DFT results

W2CoNiSi2 in R-3m | GGA-PBEsol | volume per atom 14.6 Å3/atom
CsGeI2Br in P4/mmm, no. 123 | r2SCAN meta-GGA | volume per atom 39.7 Å3/atom
C14 ScOs2 | GGA-PBE | volume per atom 16.8 Å3/atom
RuNi3Si4 in Pm, no. 6 | GFN1-xTB (tight binding) (remark: doubtful: it relaxed to a cell whose proportions differ from the given one's by over 8%) | volume per atom 14.1 Å3/atom
ordered Ge0.75Sn0.25 in Fm-3m, no. 225 | rSCAN | volume per atom 20.7 Å3/atom
ZrSn3S8 in R-3m | GGA-PBE | volume per atom 24.5 Å3/atom
Ni3Sb in P63/mmc, no. 194, (0001) in-plane biaxial strain of +1.5% | r2SCAN meta-GGA | volume per atom 12.7 Å3/atom [experiment: unstrained Ni3Sb (Pmmn): volume 13.02 Å³/atom (diffraction)]
Hf5CN4 in R-3m, no. 166, (0001) in-plane biaxial strain of -2.4% | GGA-PBEsol | volume per atom 11.2 Å3/atom
C11b niobium disilicide in I4/mmm, no. 139 | DFT-LDA | volume per atom 14.3 Å3/atom [experiment: NbSi2 (P6222): volume 14.60 Å³/atom (diffraction)]
BaTaInSi2 in Cmmm, no. 65 | PET-OMat-S (machine-learned potential) | volume per atom 23.5 Å3/atom
HfMoN2 in P-3m1, no. 164 | PET-MAD-S 1.6 (machine-learned potential) | volume per atom 11.1 Å3/atom
Al4B4Sb5As3 in P3m1, no. 156 | GGA-PBE | volume per atom 21.8 Å3/atom